Calculated properties

| compound | space group | system | theory | mean atomic volume [Å3/atom] | expt. |
|---|---|---|---|---|---|
| LuAgTe2 | P2/m, no. 10 | - | r2SCAN+rVV10 | 30 | - |
| RbBi2F7 | Pmmn | no spin | r2SCAN meta-GGA | 18 | - |
| Cd3(BO3)2 | Pnnm, no. 58 | - | r2SCAN meta-GGA | 12 | volume 11.70 Å³/atom (290 K, diffraction) |
| CrFeSb4 | P2/m | - | r2SCAN meta-GGA | 22 | - |
| Na2Ge4O9 | C2 | - | r2SCAN meta-GGA | 12 | Na2Ge4O9 (P-3c1): volume 11.96 Å³/atom (295 K, diffraction) |
| La2Ru | Pnnm, no. 58 | - | DFT (PBE) | 32 | - |
| CuAlSe2 | Pmc21, no. 26 | - | HSE06+D3 | 21 | CuAlSe2 (I-42d): volume 21.54 Å³/atom (diffraction) |
| marcasite-type RuSb2 | Pnnm, no. 58 | - | r2SCAN+rVV10 | 21 | volume 21.05 Å³/atom (diffraction) |
| CdAlAsSe | R3m, no. 160 | - | r2SCAN+rVV10 | 25 | - |
| AcPt2Si2 | I4/mmm, no. 139 | - | r2SCAN meta-GGA | 20 | - |
| Ce4H(NH2)3N4 | Pm | no spin | r2SCAN+rVV10 | 11 | - |
| Y3SbAs2 | P-3m1 | - | r2SCAN+rVV10 | 26 | - |
| Os4B5 | P63/mmc, no. 194 | - | r2SCAN meta-GGA | 10 | - |
| NaAs4O6Br | P6/mmm | - | optB86b-vdW | 17 | NaAs4O6Br (Pnma): volume 16.65 Å³/atom (diffraction) |
| MgIrSb | F-43m | - | r2SCAN meta-GGA | 20 | - |
| PbZrMo2S6 | P63/m, no. 176 | - | r2SCAN meta-GGA | 22 | - |
| CuBeSeI | P-4m2 | - | r2SCAN+rVV10 | 22 | - |
| Sr3H4(BH4)2 | C2/m | - | r2SCAN meta-GGA | 11 | - |
| NpHg2Cd2 | R-3m | - | r2SCAN meta-GGA | 24 | - |
| Li4TeI2 | R-3m, no. 166 | - | r2SCAN+rVV10 | 28 | - |
| La2C2Te | C2/c, no. 15 | - | r2SCAN+rVV10 | 24 | - |
| BaZr2S4 | I4/mmm, no. 139 | - | r2SCAN+rVV10 | 24 | - |
| TiSnO4 | Cmmm, no. 65 | - | r2SCAN+rVV10 | 11 | - |
| YI3 | Cmcm, no. 63 | - | optB86b-vdW | 36 | YI3 (R-3): volume 42.23 Å³/atom (293 K, diffraction) |
| orthorhombic As2O5 | - | - | r2SCAN meta-GGA | 12 | volume 12.07 Å³/atom (diffraction) |
| SrYO2Cl | Cmcm | - | r2SCAN+rVV10 | 20 | - |
| CsCl-type YCd | - | - | DFT (PBE) | 26 | volume 25.72 Å³/atom (diffraction) |
| W5Ga2C4 | P-6m2, no. 187 | - | r2SCAN meta-GGA | 12 | - |
| CsNa | Fd-3m, no. 227 | - | r2SCAN+rVV10 | 64 | - |
| Ce2N3H | P3m1 | no spin | r2SCAN+rVV10 | 13 | - |
| CsCaSb | P4/nmm, no. 129 | - | r2SCAN+rVV10 | 43 | - |
| LiMgN | Pnma | - | r2SCAN meta-GGA | 10 | - |